Formula; Space group; Functional; Result; measured
CuSrLiO₂; P1̄; r²SCAN; computed band gap 1.82 eV; -
NaNbO3; Fd-3m; r²SCAN; volume 14.1 Å³/atom; NaNbO3 (Pbcm): volume = 11.89 Å³/atom (diffraction)
TiNi₃O₅; R3̄m; r2SCAN+U; computed band gap 3.07 eV; -
ordered In₀.₂₅Al₀.₇₅Bi; P4̄3m; r2SCAN+rVV10; net magnetic moment 0.00 μB/atom; -
AlMn₂Ge₂; P4/mmm; r²SCAN; volume 15.4 Å³/atom; -
(1 0 0)-oriented zircon-type HfSiO₄ surface; -; r²SCAN; surface energy 1.16 J/m2; -
Na₂SiH₆; P3̄m1; r²SCAN; computed band gap 1.41 eV; -
GaMo3N5; P31m; r²SCAN; "density 7.29 g/cm³; energy above competing phases 113 meV/atom; cohesive energy 5.32 eV/atom; states at Fermi level 0.15 per eV per atom"; -
K₃MnGa₂O₁₀H₄; P1; r²SCAN; "density 2.76 g/cm³; energy above competing phases 41 meV/atom; cohesive energy 4.06 eV/atom"; -
Ti₂CuN₃; R3̄m; r²SCAN; net magnetic moment 0.00 μB/atom; -
W₇Ge₃; P4/nmm; r²SCAN; formation energy 0.07 eV/atom; -
IrFeV₂; Pmmm; r²SCAN; volume 13.3 Å³/atom; -
Mo₂NiO₆; P4₂/mnm; HSE06; computed band gap 2.13 eV; -
Tc₇SiO₂₄; Pm3̄m; r²SCAN; "density 4.50 g/cm³; energy above competing phases 130 meV/atom; cohesive energy 5.08 eV/atom; states at Fermi level 0.22 per eV per atom"; -
Ti₄InN₅; C2/m; r²SCAN; volume 11.3 Å³/atom; -
SnInNaO₄; P4₁22; HSE06; formation energy -1.69 eV/atom; -
Cu₂Pd₆Hf₁₇; I4/mmm; PBEsol; bulk modulus 141 GPa; -
MoVSiO₅; C2/c; r2SCAN+U; density 4.48 g/cm³; -
TaGa₂O₅; P1̄; r²SCAN; computed least direct gap 3.66 eV; -
trirutile V₂LiF₆; -; r2SCAN+U; volume 11.2 Å³/atom; -
NbWCo2; P-1; r²SCAN; volume 14.1 Å³/atom; -
K2Na2Tc2O3(PO4)2; R32; HSE06; "largest atomic moment 1.40 μB; magnetisation 0.00 T; lead of parallel spins over the best other order -317 meV per magnetic atom"; -
NiO; Fm3̄m; r2SCAN+rVV10; "largest atomic moment 1.57 μB; magnetisation 0.00 T; lead of parallel spins over the best other order -169 meV per magnetic atom"; ordered moment = 1.8 μB (rock salt, for Ni, approximate)
CsAs2Cl7; Pnma; HSE06; computed band gap 3.98 eV; -